{"compound": "Ge3BiGaTe6", "space_group": "R3m", "system": "(0001) plane strained biaxially by +2.4%", "method": "rev-vdW-DF2", "volume per atom [Å³ per atom]": 29.3}
{"compound": "Ag9InBi2", "space_group": "P-6m2", "method": "PET-OMAD-S (machine-learned potential)", "volume per atom [Å³ per atom]": 19.7}
{"compound": "ruthenium cobalt palladium silicide (RuCoPd2Si8)", "space_group": "P4mm", "method": "PBE", "volume per atom [Å³ per atom]": 15.1}
{"compound": "cesium silver gallium chloride (Cs2AgGaCl6)", "space_group": "P4/mmm", "system": "at 1 gigapascals", "method": "PET-OMat-S (machine-learned potential)", "volume per atom [Å³ per atom]": 27.9}
{"compound": "Hg2BeSeTe2", "space_group": "I-4m2", "method": "PBEsol", "volume per atom [Å³ per atom]": 28.3}
{"compound": "magnesium cadmium tungsten telluride (Mg2CdWTe6)", "space_group": "I4/m", "method": "PET-OMAD-S (machine-learned potential)", "volume per atom [Å³ per atom]": 29.3}
{"compound": "NbYSe2Te2", "space_group": "P-6m2", "system": "at 2 gigapascals", "method": "r²SCAN+D3(BJ)", "volume per atom [Å³ per atom]": 26.1}
{"compound": "scandium aluminum oxide (ScAl3O6)", "space_group": "Cm", "method": "PBE", "volume per atom [Å³ per atom]": 10.3}
{"compound": "ZrHfSi2O8", "space_group": "Pm", "method": "PBEsol", "volume per atom [Å³ per atom]": 10.6}
{"compound": "tin germanide (SnGe)", "space_group": "I-4m2", "system": "(110) plane strained biaxially by +1%", "method": "GFN1-xTB (tight binding)", "volume per atom [Å³ per atom]": 20.2}
{"compound": "ScGaAl2O6", "space_group": "P-3m1", "method": "r2SCAN", "volume per atom [Å³ per atom]": 9.9}
{"compound": "Sn4S5Se3", "space_group": "Cm", "system": "-1.5% uniaxial strain along [010]", "method": "PBE+D3(BJ)", "volume per atom [Å³ per atom]": 23.5}
{"compound": "titanium nickel germanide (TiNiGe)", "space_group": "Pnma", "system": "(010) plane strained biaxially by -1.2%", "method": "PET-OMAD-S (machine-learned potential)", "volume per atom [Å³ per atom]": 13.3}
{"compound": "Pb5C3Ge2", "space_group": "P3m1", "method": "PBEsol", "volume per atom [Å³ per atom]": 22.6}
{"compound": "SiO2", "space_group": "I4/mmm", "system": "-3% uniaxial strain along [100]", "experiment": "unstrained SiO2 (P3221): volume 13.03 Å³/atom (diffraction)", "method": "PBEsol", "volume per atom [Å³ per atom]": 17.4}
{"compound": "TiSiC2", "space_group": "R3m", "method": "PBEsol", "volume per atom [Å³ per atom]": 11.6}